DFT results

At the PBEsol level, AgORb (space group I4/mmm, No. 139) ((100) in-plane biaxial strain of -0.5%) shows an elastic strain energy of 0.249 meV atom⁻¹ and a mean in-plane stress σ∥ (positive = tensile) of -0.263 GPa. According to PBE, Pt3Sn2Zn3 (space group Pm, No. 6) (+1.6% uniaxial strain parallel to [010]) has a density of states N(E) averaged over approximately EF ± 0.2 eV of 0.425 states/eV per atom, an elastic strain energy of 0.675 meV atom⁻¹ and an axial stress under uniaxial loading (tensile positive) of 0.642 GPa. At the rev-vdW-DF2 level, SSeSn2 (space group Pmn21, No. 31) (-0.5% uniaxial strain parallel to [001]) shows a hole effective mass mh* harmonically averaged over directions of 0.239 m_0, an elastic strain energy of 0.059 meV atom⁻¹ and an axial stress under uniaxial loading (tensile positive) of -0.127 GPa. At the PET-OMat-S (machine-learned potential) level, Co3Fe5Pd2 (space group P4/mmm, No. 123) (remark: without LO-TO splitting) shows a highest Γ-point phonon frequency of 263 cm⁻¹. At the SCAN level, B2 AlCo (space group Pm-3m, No. 221) shows a volume per atom of 11.2 Å³ per atom. According to PBEsol, S3SeSnW (space group P3m1, No. 156) has a density of states N(E) averaged over approximately EF ± 0.2 eV of 0.213 states/eV per atom. According to SevenNet-0 (machine-learned potential), CoMn2Rh (space group Fm-3m, No. 225) has a polycrystalline longitudinal elastic wave velocity vl of 5.963 km s⁻¹, a vt (polycrystal) of 2.759 km s⁻¹ and a Debye temperature derived from elastic moduli of 390.9 K. According to PBE, CsInMoO8W (space group P3m1, No. 156) has an incompressibility of 22 GPa. At the LDA level, Al2Ge2LaNa (space group Pmm2, No. 25) shows a density of states N(E) averaged over approximately EF ± 0.2 eV of 0.376 states/eV per atom. According to PET-MAD-S 1.6 (machine-learned potential), InN2Sc (space group P4/nmm, No. 129) has an incompressibility of 192 GPa. According to PBEsol, HfNb2O8V (space group Cmmm, No. 65) (-0.8% uniaxial strain parallel to [001]) has a computed bandgap of 0.00 eV. At the GFN1-xTB (tight binding) level, Si5Sn (space group P3m1, No. 156) shows a volume per atom of 23.4 Å³ per atom. At the HSE06@PBE level, HZO (space group Pc, No. 7) (+2.25% strain along [001], no Poisson relaxation) shows a computed Eg^dir of 5.811 eV. According to LDA, platinum ditelluride (space group P-3m1, No. 164) (remark: without LO-TO splitting) has a highest Γ-point phonon frequency of 172 cm⁻¹. At the PET-OMat-S (machine-learned potential) level, Ge4NiPd (space group R-3m, No. 166) shows an E_f of -0.18 eV atom⁻¹. At the PET-OMAD-S (machine-learned potential) level, Hf2O8TiZr (space group P-4m2, No. 115) shows a volume per atom of 13.3 Å³ per atom. At the PBE level, CoIr (space group R-3m, No. 166) (+0.8% uniaxial strain parallel to [11-20]) (remark: not the ground state) shows a volume per atom of 13.0 Å³ per atom. According to revTPSS, Cu (space group Fm-3m) has a density of states N(E) averaged over approximately EF ± 0.2 eV of 0.295 states/eV per atom and an average electron speed at the Fermi level of 11.00 10⁵ m/s. According to LDA, Li7Se6Ta (space group R3, No. 146) has a crystal density of 4.460 g cm⁻³, a nearest-neighbor distance averaged over all atoms of 2.474 Å, a unit-cell parameter a of 7.054 Å, a lattice parameter c of 18.23 Å and an average distance from the Se site to the atoms in its nearest-neighbour shell of 2.523 Å. At the AM05 level, Li2N2Sn (space group P-3m1, No. 164) (+1% uniaxial strain parallel to [0001]) shows a computed Eg^dir of 2.281 eV. When unstrained Al2O3 (α, R-3c) is measured, the band gap is 8.8 eV (300 K). According to HSE06@PBE, theta-alumina (+2% uniaxial strain parallel to [001]) has a computed Eg^dir of 6.758 eV. In experiments on unstrained InSe (P-6m2), the band gap is 1.31 eV (4 K, near-band-edge photoluminescence peak). According to PBEsol+D3, ε-indium monoselenide (space group P-6m2, No. 187) (biaxially strained by +2% in the (0001) plane, cell otherwise fixed) has a computed bandgap of 0.00 eV. At the r2SCAN level, CdMgO3Zn (space group P21, No. 4) ((001) in-plane biaxial strain of +1.5%) shows a maximum first-shell bond length around magnesium of 1.994 Å and a strain component in the direction normal to (001) of -2.883 %. According to GFN1-xTB (tight binding), GeSi (space group R-3m, No. 166) ((0001) in-plane biaxial strain of -1%) has an elastic strain energy of 2.449 meV atom⁻¹ and a mean in-plane stress σ∥ (positive = tensile) of -1.726 GPa.